L12 TiPt3 (space group Pm-3m) / LAK / heat of formation: -0.88 eV per atom
B19 PtTi (space group Pmma) / DFT-PBEsol / average volume per atom: 15.1 A^3/atom; vs experiment: PtTi (Pm-3m): volume 16.26 Å³/atom (diffraction)
hexagonal Pd-Zn compound Pd3Zn (space group P-6m2) / DFT-r2SCAN / average volume per atom: 14.6 A^3/atom
monoclinic scandium indium yttrium nitride (ScInY2N4) (space group C2/m) / PET-OMat-S (machine-learned potential) / lowest zone-center optical phonon frequency (negative if imaginary): 108.3 cm-1 / average lattice thermal conductivity at 300 K: 7.610 W m⁻¹ K⁻¹ / isotropic average of the lattice thermal conductivity tensor at 300 K in the absence of isotopic disorder: 7.613 W m⁻¹ K⁻¹
hexagonal calcium gold arsenide (CaAuAs) (space group P63mc) / DFT-PBEsol (remark: without LO-TO splitting) / highest-frequency Γ mode without LO–TO splitting: 224 cm-1
scheelite calcium tungstate, +3.38% shear, axes [110] and [001] / DFT-HSE06 / theoretical direct gap E_g,dir: 5.825 eV / strain energy per atom: 1.434 meV per atom / shearing stress: 1.029 GPa
rhombohedral Zn3HgSe3Te (space group R3m) / DFT-PBEsol / B_0: 56 GPa
hexagonal Ti-Pd-Al compound TiPdAl (space group P-62m) / DFT-r2SCAN / heat of formation: -0.67 eV per atom
monoclinic Co-Ni-Pt compound Co2Ni4Pt3 (space group C2/m) / SOGGA11 / average volume per atom: 13.1 A^3/atom
SiSeS (space group P2/m) / HSE06+D3(BJ) / theoretical E_gap: 1.26 eV
orthorhombic magnesium zirconium nitride (MgZr3N) (space group Pmmm), -2.4% [100] uniaxial strain / DFT-PBEsol / lowest zone-center optical phonon frequency (negative if imaginary): 124.8 cm-1
RuPtRhAl3 (space group Amm2) / PET-MAD-S 1.6 (machine-learned potential) / G_VRH: 82.84 GPa / Young's modulus (Voigt–Reuss–Hill average): 213.0 GPa / Poisson's ratio (Hill): 0.286 / longitudinal wave velocity of the polycrystalline aggregate: 5.420 km/s / polycrystalline transverse sound velocity: 2.968 km/s / θ_D^el: 407.6 K